First-principles data

Within GW (G₀W₀@r2SCAN), InB3O6 (space group C2) (start: r²SCAN) is found to have a calculated band gap E_g of 6.76 eV.
Within r2SCAN+rVV10, Cu3TaTe2Se2 (space group Cmm2) is found to have a calculated band gap E_g of 1.31 eV.
Within r2SCANh, C3Hf8N16Si (space group C2/m) (no spin) is found to have a calculated band gap E_g of 2.36 eV.
Within HSE06, H4MgSr (space group Cmc21) is found to have a calculated band gap E_g of 3.70 eV.
AlCuS4Zn2 (space group I-4) was studied in HSE06, where its calculated band gap E_g equals 2.98 eV.
Within HSE06, Al3GaO6 (space group R-3) is found to have a calculated band gap E_g of 6.95 eV. In experiments on Al3GaO6 (alloy, R-3c), the band gap is 7.88 eV (film, XPS energy-loss onset).
Within HSE06, CdIn4As4S (space group R3m) is found to have a calculated band gap E_g of 0.48 eV.
Be16Hg15MgTe32 (space group I-4) was studied in HSEsol, where its calculated band gap E_g equals 1.96 eV.
GaInN2 (space group I-42d) was studied in HSE06, where its calculated band gap E_g equals 1.53 eV. When In0.5Ga0.5N (alloy, wurtzite, P63mc) is measured, the band gap is 1.75 eV (film, 295 K, optical absorption).
Ba7Cu16MnO16 (space group I-42m) was studied in r2SCANh, where its calculated band gap E_g equals 2.28 eV.
Within HSE06, AgTa2Te4 (space group C2/m) (no spin) is found to have a calculated band gap E_g of 0.00 eV.
Within an optimally tuned hybrid, CsS2Tb (space group P63/mmc) (remark: 4f levels left out) is found to have a calculated band gap E_g of 3.80 eV.
Within HSE06, Al2Te5 (space group C2/m) is found to have a calculated band gap E_g of 1.44 eV.
Within DD-RSH-CAM with spin-orbit coupling, MoO6Sb2 (space group P-1) is found to have a calculated band gap E_g of 2.89 eV.
Within optB86b-vdW, GeSe (space group Cmcm) is found to have a calculated band gap E_g of 0.33 eV. In experiments on GeSe (Pnma), the band gap is 1.0 eV (single crystal, optical absorption).
Ni2SSe2Ta (space group P21/m) was studied in r2SCAN+rVV10, where its calculated band gap E_g equals 0.00 eV.
Within r2SCAN, O18Ta3Y7 (space group P-1) is found to have a calculated band gap E_g of 3.45 eV.
Within HSE06 with spin-orbit coupling, Cd2Hg2MgSe5 (space group I-4m2) is found to have a calculated band gap E_g of 0.86 eV.
Within r2SCAN, N6Ra5Si2 (space group P212121) is found to have a calculated band gap E_g of 1.21 eV.
Within r2SCAN+U, NdCoB5O10 (space group P21/c) (remark: 4f levels left out) is found to have a calculated band gap E_g of 3.92 eV.
Er3GaS6 (space group Pnnm) was studied in HSE06 (remark: 4f levels left out), where its calculated band gap E_g equals 1.74 eV. As measured, Er3GaS6 (Cmc21) has a band gap of 3.08 eV (powder, optical absorption edge).
Within DD-r2SCANH with spin-orbit coupling, HgMg8Te12Zn3 (space group P1) is found to have a calculated band gap E_g of 2.90 eV.
Cu4Sc3Si4 (space group Immm) was studied in r2SCAN, where its calculated band gap E_g equals 0.00 eV.
Mg5STe4 (space group I-4) was studied in r2SCAN+rVV10, where its calculated band gap E_g equals 3.03 eV.